First-principles data

r²SCAN predicts that tetragonal gadolinium orthoniobate (GdNbO4) (I41/a) has a calculated band-gap energy of 4.37 eV. As measured, GdNbO4 (C2/c) has an optical gap of 4.93 eV (from a fit that allows for excitons, at an unstated temperature, by diffuse reflectance, on a powder).

HSEsol predicts that a (010)-oriented surface of orthorhombic In2Ga3PAs4 (Imm2) (10.2 Å thick film) has a calculated band-gap energy of 1.15 eV.

r²SCAN gives tetragonal Fr2NiF4 (I4/mmm) a calculated band-gap energy of 1.85 eV.

HSE12s gives a (010)-oriented surface of monoclinic Ti5FeN6 (C2/m) (13.4 Å thick film) (remark: not the ground state) a calculated band-gap energy of 0.00 eV.

HSE predicts that a (110)-oriented surface of orthorhombic ordered In0.5Ga0.5As (Amm2) (8.7 Å thick film) has a calculated band-gap energy of 0.00 eV. Measurements on bulk In0.5Ga0.5As (alloy, F-43m) find a band gap of 0.81 eV.

r²SCAN gives a (110) thin film of TiNb (~14 Å thick) a calculated band-gap energy of 0.00 eV.

r²SCAN gives a (110)-oriented surface of tetragonal NaPoSe2 (I41/amd) (8.4 Å thick film) a calculated band-gap energy of 0.52 eV.

vdW-DF2 gives Mg4SnTeSe4 (Cm) a calculated band-gap energy of 1.60 eV.

HSEsol predicts that a (100)-oriented surface of orthorhombic CaRhBi (Pnma) (10.9 Å thick film) has a calculated band-gap energy of 0.00 eV.

HSE predicts that a (110)-oriented surface of Heusler TaNi2Al (10.5 Å thick film) has a calculated band-gap energy of 0.00 eV. When bulk TaNi2Al (Heusler, Fm-3m) is measured, the band gap is 0 eV (a metal, no gap).

GGA-PBEsol predicts that tetragonal RuAl2 (I4/mmm) (remark: doubtful: it relaxed to a cell whose proportions differ from the given one's by over 8%) has a calculated band-gap energy of 0.00 eV. Measurements on RuAl2 (Fddd) find a band gap of 0.3 eV (polycrystal, 95% dense, Arrhenius fit of resistivity above 500 K).

HSE gives rhombohedral Ti2Ir3Sn2 (R3m) a calculated band-gap energy of 0.00 eV.

HSE gives a (010)-oriented surface of orthorhombic Al2B3As3Sb2 (Imm2) (3.7 Å thick film) a calculated band-gap energy of 0.00 eV.

GGA-PBEsol gives the (100) surface of La5NiTe2 (Pbam) (8.1 Å film) a calculated band-gap energy of 0.00 eV.

r²SCAN predicts that a (010)-oriented surface of monoclinic In3AsSb2 (C2/m) (8.9 Å thick film) has a calculated band-gap energy of 0.00 eV.

HSE predicts that a (11-20)-oriented surface of trigonal K6O2Se (P-31m) (13.8 Å thick film) has a calculated band-gap energy of 1.77 eV.